Simulation summary

ZrSnS₄, sheet / DFT-PBE / min. optical phonon freq. at Γ (imag. as negative) 24.02 cm^-1
tetragonal HfGeSi₄N₈ (space group I-4), (001) biaxial strain, ε = -1.5% / PET-MAD-S 1.6 (machine-learned potential) / mean atomic volume 10.6 Å³ per atom
trigonal Cu₄In₃GaO₈ (space group P-3m1), (0001) biaxial strain, ε = +1.5% / MACE-MPA-0 (machine-learned potential) / strain energy per atom 3.352 meV atom⁻¹ / avg. in-plane stress (+ = tension) 2.535 GPa
orthorhombic Pb₂ZrTiO₆ (space group Imm2), [010], [001] shear strain component = +4.5% / PET-OMat-S+D3(BJ) (machine-learned potential) / strain energy per atom 4.124 meV atom⁻¹ / shear stress τ 2.489 GPa
cubic InS (space group F-43m), pressurized to 1.5 GPa / LDA (VWN) / average DOS within approximately ±0.2 eV of the Fermi level 0.595 states/eV per atom / avg. Fermi velocity vF 4.559 10⁵ m/s
cubic RbCl (space group Pm-3m), (110) biaxial strain, ε = +1.2% / DFT-PBEsol / strain energy per atom 0.801 meV atom⁻¹ / avg. in-plane stress (+ = tension) 0.422 GPa
trigonal MoSi₃C₄ (space group P3m1) / DFT-PBEsol (remark: without LO-TO splitting) / highest-frequency Γ mode without LO–TO splitting 820 cm^-1
CoFe2V2O8 (space group Cmce) / PBE+U / magnetic moment 0.85 μB/atom
TiSn2S3Se3 (space group P3m1), -1.6% uniaxial strain along [1-100] / PBE+D3(BJ) / mean atomic volume 22.5 Å³ per atom
rhombohedral YSc₂Ga₂N₅ (space group R3m) / DFT-r2SCAN / hole eff. mass (directional harmonic avg.) 0.554 m0
rhombohedral Sb (space group R-3m) / DFT-r2SCAN / mean atomic volume 31.6 Å³ per atom [experimental value: volume 30.14 Å³/atom (diffraction)]
hexagonal FeSe (space group P63/mmc), +0.75% biaxial strain in the (0001) plane / DFT-PBE / magnetic moment 1.18 μB/atom
monoclinic LaPb₂TaO₆ (space group C2/m) / DFT-PBEsol / minimum distance from O to its nearest neighbors 1.976 angstrom / longest O–neighbour distance in the first coordination sphere 2.016 angstrom
orthorhombic KScTi₂O₆ (space group Amm2) / DFT-r2SCAN (remark: doubtful) / conduction-band effective mass 2.08 m0
orthorhombic MnFeB₂ (space group Pmc2₁) / MACE-MPA-0 (machine-learned potential) / enthalpy of formation -0.46 eV atom⁻¹
monoclinic ordered Mg₀.₇₅Zn₀.₂₅O (space group C2/m) / DFT-PBE / enthalpy of formation -2.34 eV atom⁻¹